Simulation summary

Formula; Symmetry; Case; Method; Remark; Result; measured
Na7BiMg2HgTeO12; P2; -; r²SCAN; -; "shear modulus 51 GPa; Young's modulus 129 GPa"; -
CsNi₂P₂; C2/m; -; r²SCAN; -; magnetic moment 0.00 μB per atom; -
BaSrPtZn; R3m; -; rev-vdW-DF2; -; calculated band gap 0.00 eV; -
YWMoO₆; P312; -; r2SCAN, with HSE06's ε∞; -; static dielectric constant 28.5; -
Sc₃Au₃Sb₄; I4̄3d; -; r2SCAN+rVV10; -; "density 9.13 g/cm³; energy above competing phases 42 meV/atom; cohesive energy 4.21 eV/atom"; -
Hg₂Cd₂GeS₆ (111̄) surface; Cc; -; r2SCAN+rVV10; may be polar; surface energy 0.48 J/m²; -
Sr₂LaCu₃O₆; Cmcm; -; r²SCAN; -; volume 14.4 Å³ per atom; -
PtGeO₄; Fdd2; -; r²SCAN; -; volume 10.1 Å³ per atom; -
NaSrLaZn₃O₆; Pna2₁; -; HSE; -; calculated band gap 3.71 eV; -
Ca3YO4; I4/mmm; -; HSE; -; volume 13.7 Å³ per atom; -
Ir2S3; Pbcn; temperature: 300; Boltzmann equation in the hybrid HSE06; -; "mean lattice thermal conductivity in HSE06 at 300 K 40.7 W/(m K); lattice thermal conductivity in its worst direction at 300 K by the Boltzmann equation in HSE06 32.79 W/(m K); ratio of the best direction's lattice thermal conductivity to the worst's at 300 K by the Boltzmann equation in HSE06 1.41; mean width of the phonons, as a share of their frequency, at 300 K by the Boltzmann equation in HSE06 0.21 %; share of the lattice thermal conductivity that is tunnelling between modes at 300 K by the Boltzmann equation in HSE06 0.28 %"; -
HfSnC₆; P6₃mc; -; r²SCAN; -; "largest coupling of a longitudinal thickness vibration 0.2 %; largest longitudinal piezoelectric strain coefficient 1.9 pC/N; largest longitudinal piezoelectric stress coefficient 0.15 C/m²; largest transverse coefficient e31,f of a clamped film 0.24 C/m²; largest longitudinal piezoelectric voltage coefficient 15.2 mV m/N; largest harvesting figure e31,f²/ε 0.5 GPa"; -
Tc₃H; R3̄c; -; r²SCAN; -; "shear modulus 188 GPa; Young's modulus 471 GPa"; -
LiSe; C2/m; -; r2SCAN+D4; -; volume 21.8 Å³ per atom; -
Cs₂MgGeTe₄; I4̄2m; -; Boltzmann equation in r2SCAN+rVV10; -; "share of the lattice thermal conductivity that is tunnelling between modes at 300 K by the Boltzmann equation in r2SCAN 6.21 %; ratio of the best direction's lattice thermal conductivity to the worst's at 300 K by the Boltzmann equation in r2SCAN 2.22; lattice thermal conductivity in its worst direction at 300 K by the Boltzmann equation in r2SCAN 0.76 W/(m K); mean width of the phonons, as a share of their frequency, at 300 K by the Boltzmann equation in r2SCAN 2.10 %; mean lattice thermal conductivity in r2SCAN with dispersion forces at 300 K 1.07 W/(m K)"; -
HfTaN₂; P4/mmm; -; r²SCAN; -; magnetic moment 0.00 μB per atom; -
CsCdAlAs₂; Pnma; -; HSE06+D3; -; volume 25.5 Å³ per atom; -
Y₄ZrIr₂; C2/c; -; r²SCAN; -; phonon-limited resistivity at 300 K 182.9 μΩ cm; -
hexagonal Li2O2; P63/mmc; -; r²SCAN; -; calculated least direct gap 2.83 eV; optical gap = 3.0 eV (powder, 295 K, UV/Vis diffuse reflectance)
LiHfCdB3; P-3m1; -; r²SCAN; -; bulk modulus 82 GPa; -
VCr₂SiB₅; Pmm2; no spin; r²SCAN; -; "density 5.01 g/cm³; cohesive energy 5.56 eV/atom; states at Fermi level 0.459 per eV per atom"; -
CaSn₂N₂; R3̄m; -; r²SCAN; -; "shear modulus 20 GPa; Young's modulus 51 GPa"; -
LaBiTe; P4/nmm; -; r2SCAN+rVV10; -; "shear modulus 32 GPa; Young's modulus 82 GPa"; -
Sc₃Te₂Se (001) surface; I4/mmm; -; r2SCAN+rVV10; -; work function 3.47 eV; -